Simulation summary

1. Bi2 Sb1 Te5 in P4/mmm, tetragonal: r²SCAN+rVV10 volume 32.2 Å³ per atom
2. Hf1 Mg1 Mn2 in P3, trigonal: DFT-r2SCAN volume 17.4 Å³ per atom
3. Mn2 O6 W1 in Cm, monoclinic: r²SCAN+U bulk modulus K 78 GPa
4. F8 Ru1 Zr1 in P-1, triclinic: r²SCAN+rVV10 formation enthalpy -2.98 eV per atom
5. Mo3 N4 P1 in R3m, rhombohedral: r²SCAN+rVV10 formation enthalpy -0.61 eV per atom
6. Fe2 O3 in I212121, orthorhombic: r²SCAN+U volume 11.0 Å³ per atom [measured: Fe2 O3 (R-3c): volume = 10.06 Å³/atom (diffraction)]
7. Al1 Fe1 Si2 in Cmcm, orthorhombic: DFT-r2SCAN density ρ 4.50 g/cm^3, decomposition energy ΔEd (compound minus competing phases) 66 meV atom⁻¹, cohesive energy (E_coh) 4.56 eV per atom, electronic density of states at the Fermi level N(EF) 0.37 per eV per atom
8. O6 Pt1 Ti2 in P21/c, monoclinic: DFT-r2SCAN net magnetization 0.00 μB/atom
9. Mn1 O5 Sc1 Ti1 in Pbam, orthorhombic: r²SCAN+U calculated energy band gap 1.98 eV
10. Ag1 S2 Tl1 in P2/c, monoclinic, (100)-oriented surface: DFT-r2SCAN surface formation energy 0.21 J/m²
11. Fe3 Si1 W2 in P63/mmc, hexagonal: DFT-r2SCAN calculated energy band gap 0.00 eV
12. Al1 H5 Mg1 in P21/c, monoclinic: r²SCANh volume 9.2 Å³ per atom
13. C1 Cu1 Nb1 O5 in P1, triclinic: r²SCAN+rVV10 formation enthalpy -1.85 eV per atom
14. As4 Ni4 Pr3 in Immm, orthorhombic, (001)-oriented surface, spin-unpolarized: DFT-r2SCAN work function 2.49 eV
15. As1 Li2 S4 Sc3 in R-3m, rhombohedral, (0001)-oriented surface: DFT-r2SCAN (remark: may be polar) surface formation energy 1.09 J/m²
16. Na1 S6 V3 in P-1, triclinic, double counting: fixed, bands: pbesol, kelvin: 600: PBEsol+DMFT at 600 K with a fixed double counting relative DMFT spectral weight of the magnetic ions at the poorer gap edge (taken as 0 for no gap or a gap set by a wide band) 0.00 %
17. ordered AgIn0.5Ga0.5Se2 in I-4, tetragonal, (102)-oriented surface: r²SCAN+rVV10 surface formation energy 0.50 J/m²
18. Au2 Sb1 V1 in P-1, triclinic: r²SCAN+rVV10 density ρ 12.27 g/cm^3, decomposition energy ΔEd (compound minus competing phases) 72 meV atom⁻¹, cohesive energy (E_coh) 3.91 eV per atom, electronic density of states at the Fermi level N(EF) 0.25 per eV per atom
19. Fe2CuAuP2 in Cm: r²SCAN+rVV10 (remark: the magnetic order is undecided) site magnetic moment (max.) 2.57 μB, Js 0.17 T, absolute spin polarisation at the Fermi level 21 %, energy of the lowest non-ferromagnetic order relative to the ferromagnetic state -44 meV per magnetic atom
20. Ti3Mo13 in Amm2: DFT-r2SCAN modulus of rigidity (G) 102 GPa, tensile modulus 269 GPa
21. As2 O5 Zr1 in C2/m, monoclinic: r²SCAN+rVV10 volume 12.4 Å³ per atom
22. TlCoO2 in Cmc21, (010) surface: DFT-r2SCAN ionization potential (IP) 4.43 eV
23. In10 Mg17 O36 in Cm, monoclinic: DFT-r2SCAN formation enthalpy -2.25 eV per atom
24. Al1 In1 Li1 N5 Si2 in P21, monoclinic, (10-1)-oriented surface: DFT-r2SCAN ionization potential (IP) 4.43 eV